DFT results

revTPSS run on FeCoNi (Imm2, No. 44) finished: net magnetic moment μ = 1.60 μB per atom; vs expt.: Fe0.3333Co0.3333Ni0.3333 (alloy, Fm-3m): saturation moment per atom = 1.7 μB (5 K, SQUID magnetometry)
DFT-PBEsol run on Pd3Fe (R-3m, No. 166) finished: net magnetic moment μ = 0.96 μB per atom; vs expt.: Pd3Fe (Pm-3m): saturation moment per atom = 1.147 μB (experimental moment per unit cell)
WC run on VNbC2 (P-6m2, No. 187), at 15 gigapascals finished: net magnetic moment μ = 0.12 μB per atom
DFT-PBE run on Cs2Mn3N2Se (P6/mmm, No. 191) (remark: not the ground state) finished: net magnetic moment μ = 1.72 μB per atom
DFT-PBEsol run on PtCo3SnS2 (R-3m), +1.6% uniaxial strain along [0001] finished: net magnetic moment μ = 0.39 μB per atom
DFT-PBEsol run on cubic K2ReBr6, ε_biax = -1.2% in the (001) plane (remark: not the ground state) finished: net magnetic moment μ = 0.33 μB per atom
DFT-PBEsol run on Fe2Co3Pd3 (P4mm), on the lattice of Fe2Co3Ni3 finished: net magnetic moment μ = 1.37 μB per atom
DFT-r2SCAN run on Fe3V2O8 (Cmce) finished: net magnetic moment μ = 0.92 μB per atom